Simulation summary

Compound	Symmetry	Case	Theory	Remark	Result	measured
TaNb	Cmme	-	HSEsol	-	calculated energy band gap 0.0 eV	-
ZrRh2	Fd-3m	-	LDA	-	density of states within about 0.2 eV of the Fermi energy 1.057 states/eV per atom	-
tellurium disulfide	#166	-3% biaxial strain in the (0001) plane, other dimensions held	PET-OMAD-S+D3(BJ) (machine-learned potential)	doubtful: it relaxed to a cell whose proportions differ from the given one's by over 8%	elastic strain energy 13.85 meV atom⁻¹; average in-plane stress (σxx + σyy)/2 (tensile > 0) -3.430 GPa	-
BSiSbN4	#146	-	r²SCAN+rVV10	doubtful: it includes the strain energy of another functional's geometry	enthalpy of formation -0.5 eV per atom	-
AgNO3	R3c	-	GGA-PBEsol	without LO-TO splitting	highest phonon wavenumber at q = 0 (without LO–TO splitting) 1308 cm-1	-
titanite-type CaGe2O5	#15	-	r²SCAN+rVV10	-	average volume per atom 11 Å3/atom	CaGe2O5 (P1): volume 11.28 Å³/atom (diffraction)
lithium copper titanium selenide (LiCu3TiSe4)	#215	-	GGA-PBEsol	-	average volume per atom 20 Å3/atom	-
TaRu2Pt intermetallic	#119	-	r²SCAN+rVV10	-	density of states within about 0.2 eV of the Fermi energy 0.592 states/eV per atom; mean Fermi speed 4.278 10⁵ m/s	-
ordered Ta2W0.5Mo0.5	#123	-	HSEsol	-	average volume per atom 17 Å3/atom	-
Al3AsSb2	#25	-	mBJ	-	calculated energy band gap 1.3 eV	-
lead cadmium iodide (Pb2CdI6)	#162	at 6 GPa	rVV10	-	average volume per atom 34 Å3/atom	-
ZnAuCuGeSe4	#82	on the lattice of CuAuZnGeS4	PET-MAD-S 1.6 (machine-learned potential)	-	lowest zone-center optical phonon frequency (negative if imaginary) -38.38 cm-1	-
3R-tungsten(IV) sulfide	#160	-0.8% uniaxial strain along [1-100]	HSE06+D3	-	calculated energy band gap 1.7 eV	unstrained WS2 (3R, R3m): optical gap 2.07 eV
NbTiCAs	#186	-	r²SCAN+SOC	-	average volume per atom 14 Å3/atom	-
ZnY2GeO6	#148	-	DD-RSH-CAM	-	calculated energy band gap 7.1 eV	-
Sn3C2Si3	P3m1	-	r²SCAN+rVV10	-	average volume per atom 18 Å3/atom	-